* Ni8Al [I4/mmm]: r2SCAN G 101 GPa, modulus of elasticity in tension 262 GPa
* HfTiRh2 [P4/mmm], (102) surface: r2SCAN surface energy 1.72 J m-2
* Gd3Mg3In2Pb [#189]: r2SCAN+rVV10 magnetic moment 2.46 μB per atom
* tetragonal La2CoO4 [#139]: r2SCAN+U maximum atomic magnetic moment μ_max 2.44 μ_B, spontaneous magnetization 0.00 T, ferromagnetic stabilization energy relative to the lowest competing magnetic order -141 meV per magnetic atom [expt.: La2CoO4 (phase not stated): ordered moment = 2.9 μB (single crystal, for Co, same in both magnetic phases, not corrected for zero-point reduction, neutron diffraction)]
* ZrB [R-3m], (0001) surface: r2SCAN+rVV10 WF 4.79 eV [expt.: ZrB (Fm-3m): work function = 4.48 eV]
* La2SnTe [I41/amd], (001) surface: r2SCAN adsorption energy of the undissociated H2 molecule with the r²SCAN meta-GGA -0.16 eV
* Cu2ZnSnTe3Se [#1], face: (2 0 -1): a search for surface states (r2SCAN) (remark: a narrow gap among heavy atoms, without spin-orbit coupling) calculated part of the energy gap Eg taken up by surface states 0.24 eV
* Lu2AsTe [#166]: r2SCAN+rVV10 V/N 24.7 Å³ per atom
* RbGdO2 [#166]: PBEsol, at the ground state's structure estimated EC − E_5d(Ce³⁺) 0.23 eV
* hexagonal GaTe [P63/mmc]: HSE06 calculated smallest direct band-gap energy Eg,dir 1.50 eV, calculated band gap including spin-orbit coupling 0.81 eV [expt.: GaTe (P63/mmc): smallest direct gap = 1.45 eV (film, optical transmission)]
* CoBe [Pm-3m], (110) surface: r2SCAN (remark: on (110), with the saddle 0.19 eV below the gas) dissociative adsorption barrier of gas-phase H2O (r2SCAN) 0.00 eV
* Ag2GeTeS2 [Imm2]: an optimally tuned hybrid (PBE-based) tuned fraction of short-range exact exchange 26.6 %, spread Ω of the Wannier function used in the optimal tuning 2.12 Å²
* Cu3AlS4 [#215]: r2SCAN ρ 4.01 g cm⁻³, decomposition energy (negative if stable) 9 meV per atom, cohesive energy (E_coh) 4.02 eV per atom, electronic density of states at the Fermi level N(EF) 0.72 per eV per atom
* Sr3Rh4Ga4 [#217]: r2SCAN ρ 6.82 g cm⁻³, decomposition energy (negative if stable) 29 meV per atom, cohesive energy (E_coh) 4.20 eV per atom, electronic density of states at the Fermi level N(EF) 0.45 per eV per atom
* tetragonal thallium indium diselenide(110): r2SCAN valence band maximum below the vacuum level 4.75 eV
* SnC6P2H18Cl4(100) [#14]: r2SCAN surface energy 0.04 J m-2
* ZrPd [#63], neutral palladium vacancy, Pd-rich chemical potentials: r2SCAN E_f 2.80 eV
* BaHgSe2 [#26]: r2SCAN magnetic moment 0.00 μB per atom
* Li3WO4 [P2/c], (100) surface: r2SCAN surface energy 0.91 J m-2
* YMg4Ga2(211) [#136]: r2SCAN (remark: on (211), next to Ga, Mg and Y) dissociative adsorption barrier of gas-phase N2 (r2SCAN) 0.07 eV, r2SCAN final-state (FS) energy of N2 split into neighbouring adsorbates -1.10 eV
* Zr2Ta4Al7 [#166]: r2SCAN root mean square Fermi velocity 3.23 10⁵ m/s, ωp (E ∥ a) 3.21 eV, ωp (E ∥ b) 3.21 eV, plasma energy along the c direction 2.83 eV
* wurtsalt ZnZrN2: HSE06+D3 calculated smallest direct band-gap energy Eg,dir 3.98 eV, calculated band gap including spin-orbit coupling 3.26 eV, ρ 6.44 g cm⁻³, decomposition energy (negative if stable) -40 meV per atom
* potassium carbide [#142]: r2SCAN magnetic moment 0.00 μB per atom
* BiCu3S3 [P212121], neutral Cu vacancy, Cu-rich: r2SCAN E_f 0.09 eV